When TaNbMoAl [P4mm] is calculated with r2SCAN, the resistivity times mean free path, ρλ (in the basal plane) is 12.77 10⁻¹⁶ Ω m² and the resistivity times mean free path, ρλ (along c) is 21.91 10⁻¹⁶ Ω m².
When CaFeO2 [P4/mmm] is calculated with r2SCAN+SOC, the density of states within about 0.2 eV of the Fermi level is 0.300 states/eV per atom, the largest spin moment on one atom is 3.330 μB and the largest orbital moment on one atom, in size is 0.023 μB.
We ran OFR2 on ordered Mg0.2Zn0.8O [I4/mmm, No. 139] and found that its theoretical band gap is 1.3 eV. When Mg0.2Zn0.8O (alloy, wurtzite, P63mc) is measured, the optical gap is 3.75 eV (film, 300 K, nominal composition, Mg fraction 0.1725 by EDX, Tauc plot of absorption).
When N2OTiZr [C2/m, No. 12] is calculated with HISS+SOC, the theoretical band gap is 2.0 eV.
When titanium diselenide (TiSe2) [P63mc, No. 186] (+1.6% equibiaxial strain in (0001)) is calculated with OFR2, the theoretical band gap is 0.0 eV. Measurements on unstrained TiSe2 (1T, normal state (1x1x1), P-3m1) find a band gap of 0.08 eV (300 K, ARPES).
When BPt2 [P63/mmc, No. 194] (+2.25% [0001]/[11-20] shear strain) is calculated with PET-OMat-S (machine-learned potential), the lowest optical phonon at the zone centre (negative if imaginary) is 15.73 cm⁻¹.
When BaMgTiSe4 [P4/nbm] is calculated with LDA (remark: doubtful: it includes the strain energy of another functional's geometry), the formation energy is -1.4 eV per atom.
When Ti6NiAs2 [P-62m] is calculated with r2SCAN, the density of states within about 0.2 eV of the Fermi level is 0.750 states/eV per atom.
When monoclinic barium bismuthate [C2/m, No. 12] (-2% equibiaxial strain in (001)) is calculated with SevenNet-l3i5 (machine-learned potential), the energy relative to the unstrained cell is 7.027 meV/atom and the mean in-plane stress, positive in tension is -3.302 GPa.
When CoO6PbRu [P312, No. 149] (P = 6 GPa) is calculated with PBEsol (remark: doubtful), the volume is 11 Å³ per atom.
We ran r2SCAN+D3(BJ) on Cd2Ga2O5 [R3m, No. 160] (fixed Zn2Ga2O5 cell) and found that its theoretical smallest direct gap is 0.888 eV.
When AgBC4N2P2 [Cmm2, No. 35] is calculated with PBEsol+D3(BJ) (remark: doubtful: it includes the strain energy of another functional's geometry), the energy of mixing from AgBC4N4 and AgBC4P4 in the P-43m structure is -35.80 meV/atom.
When BeCd2Te4Zn [R3m, No. 160] (+3% equibiaxial strain in (0001)) is calculated with PBE0+SOC, the theoretical band gap is 2.2 eV.
We ran r2SCAN on AlIr2SiSr2 [P4mm, No. 99] ((001) biaxial strain, ε_∥ = -4.5%, ε_⊥ = 0) and found that its theoretical band gap is 0.0 eV.
When Ni4YbZn [F-43m, No. 216] is calculated with HSE06 (remark: doubtful), the density of states within about 0.2 eV of the Fermi level is 0.456 states/eV per atom and the spin polarisation near the Fermi level is -59.23 %.
When ordered Mg0.375Hg0.625S0.75Se0.25 [P3m1, No. 156] is calculated with r2SCAN (remark: without LO-TO splitting), the highest zone-center phonon is 382 cm⁻¹.
When ordered K0.5Na0.5TaO3 [Fm-3m, No. 225] (-1.5% equibiaxial strain in (001)) is calculated with MACE-MPA-0 (machine-learned potential), the energy relative to the unstrained cell is 8.311 meV/atom and the mean in-plane stress, positive in tension is -7.146 GPa.
When hexagonal gadox is calculated with HSE06, the volume is 17 Å³ per atom. In the lab, it shows a volume of 17.12 Å³/atom (diffraction).
We ran r2SCAN on 1T-palladium diselenide (+2% [0001] uniaxial strain) (remark: without LO-TO splitting) and found that its highest zone-center phonon is 233 cm⁻¹. Measurements on unstrained PdSe2 (orthorhombic puckered pentagonal layered, Pbca) find a highest zone-centre phonon of 271.5 cm⁻¹ (300 K, Raman).
We ran RPA@PBEsol on Mn2AlSi2 [P-3m1] (remark: not the ground state; doubtful: it includes the strain energy of another functional's geometry) and found that its formation energy is -0.1 eV per atom.
We ran r2SCAN on CuO4V2 [Fd-3m, No. 227] (remark: not the ground state) and found that its density is 5.284 g/cm³, its mean distance to the nearest neighbour is 1.978 Å, its lattice constant a is 8.324 Å and its mean distance from the Cu site to its 4 nearest neighbours is 1.975 Å.
When Ag2CdSe3SiTe [Cm, No. 8] is calculated with r2SCAN-L, the theoretical band gap is 0.5 eV.
We ran SG4 on Li2Mg2InGaO6 [C2] and found that its electron effective mass is 0.31 electron masses.
We ran PBEsol on Sb4VW [Cm, No. 8] and found that its theoretical band gap is 0.0 eV.